{"compound": "BaCaHf2O6", "space_group": "Imm2", "system": "on the lattice of SrCaHf2O6", "method": "r2SCAN", "calculated band gap [eV]": 4.71}
{"compound": "CMgN2", "space_group": "No. 194", "method": "r2SCAN", "mean atomic volume [Å³ per atom]": 10.8}
{"compound": "cesium palladium hydride (CsPd2H)", "space_group": "No. 227", "method": "MACE-MPA-0 (machine-learned potential)", "isotropic aggregate VP [km/s]": 3.245, "speed of sound (shear waves, polycrystal) [km/s]": 1.423, "elastic Debye temperature θD [K]": 178.2}
{"compound": "zirconium tin germanide (Zr8Sn3Ge)", "space_group": "No. 89", "method": "HSE06", "calculated band gap [eV]": 0.00}
{"compound": "Sr4Se3Te", "space_group": "I4/mmm", "method": "r2SCAN", "lowest zone-center optical phonon frequency (negative if imaginary) [1/cm]": 60.91, "direction-averaged optical dielectric constant": 4.861, "directionally averaged long-wavelength refractive index": 2.205, "refractive index difference ne − no": -0.001}
{"compound": "SiC", "space_group": "I212121", "method": "HSE06", "calculated direct gap Eg,dir [eV]": 0.165, "lab value": "SiC (3C, F-43m): smallest direct gap 6.0 eV (298 K)"}
{"compound": "yttrium palladium arsenide (YPdAs)", "space_group": "No. 186", "method": "HSE06", "heat of formation [eV per atom]": -1.43}
{"compound": "O8SiSnZn4", "space_group": "No. 82", "method": "PBEsol", "remark": "without LO-TO splitting", "ω_max(Γ) [1/cm]": 845}
{"compound": "CdMgSSe", "space_group": "No. 1", "method": "rMS-RPBEl", "mean atomic volume [Å³ per atom]": 25.8}
{"compound": "molybdenum tungsten selenide (Mo2WSe6)", "space_group": "No. 8", "method": "GFN1-xTB (tight binding)", "remark": "doubtful: it relaxed to a cell whose proportions differ from the given one's by over 8%", "lowest zone-center optical phonon frequency (negative if imaginary) [1/cm]": 83.63}
{"compound": "BaSeI", "space_group": "Immm", "system": "on the lattice of BaTeI", "method": "PBEsol", "remark": "without LO-TO splitting", "ω_max(Γ) [1/cm]": 280}
{"compound": "KCs2P", "space_group": "Fm-3m", "method": "MN15", "calculated band gap [eV]": 1.68}
{"compound": "tetragonal MoO4Sr", "method": "PBEsol", "lowest zone-center optical phonon frequency (negative if imaginary) [1/cm]": 90.50, "average lattice thermal conductivity at 300 K [W m-1 K-1]": 3.002, "κL (⊥ c, 300 K) [W m-1 K-1]": 3.127, "c-axis component of the lattice thermal conductivity tensor at 300 K [W m-1 K-1]": 2.753, "κl,avg (300 K, no isotope scattering) [W m-1 K-1]": 3.037, "lab value": "thermal conductivity 4.04 W/(m K) (in the basal plane, 295 K, quoted from Flournoy and Brixner 1965), thermal conductivity 4.2 W/(m K) (in the basal plane, 300 K), thermal conductivity 0.041 W/(cm K) (scheelite, single crystal, along c)"}
{"compound": "InGaSTe2", "space_group": "Cc", "system": "-1.5% biaxial strain in the (001) plane, other dimensions held", "method": "PBEsol", "ΔE vs. the undeformed cell [meV per atom]": 2.779, "mean in-plane normal stress in the tension-positive convention [GPa]": -1.043}
{"compound": "K2AgIrCl6", "space_group": "P-3m1", "method": "PBEsol", "calculated direct gap Eg,dir [eV]": 1.856}
{"compound": "magnesium zirconium germanide (MgZr2Ge)", "space_group": "No. 123", "method": "PET-MAD-S 1.6 (machine-learned potential)", "C44 [GPa]": 68.23, "ν (Hill average)": 0.304, "isotropic aggregate VP [km/s]": 4.872, "speed of sound (shear waves, polycrystal) [km/s]": 2.586, "elastic Debye temperature θD [K]": 319.0}
{"compound": "BLiN2Na2", "space_group": "No. 139", "method": "WC", "mean atomic volume [Å³ per atom]": 13.4}
{"compound": "CoAl intermetallic", "space_group": "No. 191", "method": "r2SCAN+SOC", "magnetic moment [μB/atom]": 0.67}
{"compound": "LaScRhSi2", "space_group": "I-4m2", "method": "PET-MAD-S 1.6 (machine-learned potential)", "heat of formation [eV per atom]": -0.93}
{"compound": "Al2As3In2P", "space_group": "No. 8", "method": "Hartree-Fock", "mean atomic volume [Å³ per atom]": 25.7}
{"compound": "Ba2SrSeO6", "space_group": "Fm-3m", "method": "AM05", "heat of formation [eV per atom]": -2.20}
{"compound": "tetragonal perovskite HfO3Sr", "system": "+4.5% biaxial strain parallel to (100)", "method": "PBEsol", "remark": "doubtful: two programs disagree under PBEsol", "εs": 104.7, "lab value": "unstrained HfO3Sr (orthorhombic perovskite, Pnma): static permittivity 26.2 (300 K, parallel-plate capacitance)"}
{"compound": "KGaS2", "space_group": "I4/mcm", "method": "r2SCAN", "hole effective mass mh* harmonically averaged over directions [m0]": 0.947}
{"compound": "rock-salt BaO", "space_group": "Fm-3m", "system": "-0.5% biaxial strain in the (110) plane", "method": "PBEsol", "lowest zone-center optical phonon frequency (negative if imaginary) [1/cm]": 92.09}
{"compound": "calcium magnesium antimonide (CaMg2Sb2)", "space_group": "No. 164", "system": "under an applied pressure of 4 GPa", "method": "PET-OMAD-S (machine-learned potential)", "polycrystalline shear modulus in the Voigt-Reuss-Hill approximation [GPa]": 30.98, "Young's modulus E in the Hill approximation [GPa]": 78.78, "C11 [GPa]": 101.2, "C12 [GPa]": 42.18, "C13 [GPa]": 37.60, "C33 [GPa]": 83.09}
{"compound": "LiO6P2Ru", "space_group": "No. 146", "method": "HSE06", "remark": "doubtful: it relaxed to a cell whose proportions differ from the given one's by over 8%", "mean atomic volume [Å³ per atom]": 20.2}
{"compound": "S5TeZr3", "space_group": "No. 156", "method": "optB88-vdW", "heat of formation [eV per atom]": -1.70}
{"compound": "HgZn3S3Te", "space_group": "R3m", "system": "-1.6% uniaxial strain along [1-100]", "method": "PBEsol", "remark": "doubtful: the cells may differ in a second way, such as a distortion that only some of them made, so their differences needn't come from the stated change", "lowest zone-center optical phonon frequency (negative if imaginary) [1/cm]": 17.85}
{"compound": "Ag2BaSe4Si", "space_group": "No. 121", "system": "+1.5% biaxial strain parallel to (001)", "method": "HSE06", "calculated band gap [eV]": 1.10, "lab value": "unstrained Ag2BaSe4Si (tetragonal, I-42m): band gap 1.83 eV"}
{"compound": "hafnium zinc nitride (Hf2ZnN)", "space_group": "No. 166", "system": "-2.4% biaxial strain parallel to (0001)", "method": "HSE06", "remark": "without LO-TO splitting", "ω_max(Γ) [1/cm]": 568}
{"compound": "NbWIr2", "space_group": "Pmmm", "method": "r2SCAN", "lattice parameter a [Å]": 2.802, "b-axis length [Å]": 3.901, "c-axis length [Å]": 5.613, "crystal density [g/cm^3]": 17.89, "average nearest-neighbor distance [Å]": 2.758}
{"compound": "LiZrPtIn intermetallic", "space_group": "No. 216", "method": "r2SCAN", "me* [m0]": 1.29}